{"compound": "Sr6AlGaO2", "space_group": "Fm-3m, No. 225", "method": "BLYP", "elastic Debye temperature [K]": 239.8}
{"compound": "(10-10)-oriented TaIrRh surface", "space_group": "P63/mmc, No. 194", "system": "3.8 Å slab", "method": "vdW-DF2", "remark": "doubtful: it includes the strain energy of another functional's geometry", "surface energy [J/m²]": 1.81}
{"compound": "HfPd3", "space_group": "R-3m", "system": "(0001) surface, 11.5 Å film", "method": "GGA-PBEsol", "density of states within about 0.2 eV of the Fermi level [states/eV per atom]": 0.249}
{"compound": "Si2Ge", "space_group": "P43212, No. 96", "method": "r²SCAN", "energy of formation [eV per atom]": 0.22}
{"compound": "Cs3AuGe4", "space_group": "Pmmn, No. 59", "method": "HSE", "volume [Å³ per atom]": 37.4, "measured": "volume = 35.69 Å³/atom (diffraction)"}
{"compound": "MgScZr2", "system": "slab cut parallel to the (110) plane, thickness of about 9 Å, with substitution of the outermost Mg by Zn", "method": "HISS+SOC", "work function [eV]": 3.26}
{"compound": "Fe3C-type Pt3Si", "system": "Al_Si, 1 in every 8 substituted", "method": "r²SCAN", "density of states within about 0.4 eV of the Fermi level [states/eV per atom]": 0.301}
{"compound": "(100)-oriented Hf3NiGe2 surface", "space_group": "Pnma, No. 62", "system": "10.6 Å slab", "method": "r²SCAN", "density of states within about 0.2 eV of the Fermi level [states/eV per atom]": 0.615}
{"compound": "CaIrO3", "space_group": "Cmcm", "method": "GGA-PBEsol", "volume [Å³ per atom]": 11.2, "measured": "volume = 11.34 Å³/atom (diffraction)"}
{"compound": "ScIrO4", "space_group": "P21/c, No. 14", "system": "Pd_Ir, 1 in every 8 substituted", "method": "TM", "density of states within about 0.4 eV of the Fermi level [states/eV per atom]": 0.566}
{"compound": "double perovskite strontium aluminum tantalate", "system": "In_Sr, 1 in every 8 substituted", "method": "GGA-PBEsol", "substitution energy [eV]": 5.87}
{"compound": "(010)-oriented RbBeCl3 surface", "space_group": "Cmc21, No. 36", "system": "13.7 Å slab", "method": "DFT-LDA", "remark": "doubtful: it includes the strain energy of another functional's geometry", "surface energy [J/m²]": 0.22}